Calculated properties

Task: estimate the PET-OMAD-S+D3(BJ) (machine-learned potential) result for ZnPSeS$_2$ (C2/m, #12).
Answer: cell volume per atom 19.1 Å³/atom

Q: What does r2SCAN give for ordered Ga$_{0.2}$Al$_{0.8}$N (Immm, #71)?
A: The cell volume per atom is 8.5 Å³/atom.

Task: estimate the r2SCAN result for CaO$_2$ (Cmcm, #63).
Answer: cell volume per atom 14.1 Å³/atom

Task: estimate the MACE-MPA-0 (machine-learned potential) result for ordered ZnS$_{0.4}$Se$_{0.4}$Te$_{0.2}$ (R3m, #160) (-1.5% equibiaxial strain in (10$\bar{1}$0)).
Answer: cell volume per atom 23.0 Å³/atom

Task: estimate the r2SCAN result for Si3C (R3m) (remark: doubtful: the k-mesh, or the interpolation on it, may be too coarse).
Answer: cell volume per atom 14.7 Å³/atom

Task: estimate the r2SCAN result for C40 CrSi$_2$ (-2% equibiaxial strain in (0001)).
Answer: cell volume per atom 11.2 Å³/atom
As measured, unstrained CrSi2 (P6422) has a volume of 12.02 Å³/atom (diffraction).

Q: What does MS2 give for γ-TiAl?
A: The cell volume per atom is 16.0 Å³/atom.

Q: What does PET-MAD-S 1.6 (machine-learned potential) give for Nb$_4$C$_3$N (P4/mmm, #123)?
A: The cell volume per atom is 11.3 Å³/atom.

Q: What does PBEsol give for Mo6SiAs (Pm-3)?
A: The cell volume per atom is 14.6 Å³/atom.

Task: estimate the r²SCAN+D3(BJ) result for Cs$_3$K$_2$AuSb$_2$ (R$\bar{3}$m, #166).
Answer: cell volume per atom 40.2 Å³/atom

Q: What does PET-OMAD-S (machine-learned potential) give for In$_2$O$_3$ (C2/m, #12) ([100] axis strained uniaxially by +1.5%)?
A: The cell volume per atom is 12.3 Å³/atom.
Experiment gives unstrained In2O3 (R-3c) a volume of 12.61 Å³/atom (diffraction).

Q: What does HSE12s give for BaTi$_2$Ir$_2$ (I4/mmm, #139)?
A: The cell volume per atom is 21.1 Å³/atom.

Q: What does r2SCAN give for Mg$_3$SnSe$_4$ (Cmmm, #65)?
A: The cell volume per atom is 22.4 Å³/atom.

Q: What does r2SCAN give for AlRhF6 (R-3) (-3% uniaxial strain along [1-100])?
A: The cell volume per atom is 10.9 Å³/atom.

Q: What does LDA give for ordered PtGe$_{0.5}$Si$_{0.5}$ (Cm, #8) (remark: doubtful: it relaxed to a cell whose proportions differ from the given one's by over 8%)?
A: The cell volume per atom is 16.4 Å³/atom.

Q: What does PBEsol give for K$_4$H$_2$ClBr (P2/m, #10) (+1.5% equibiaxial strain in (001))?
A: The cell volume per atom is 28.2 Å³/atom.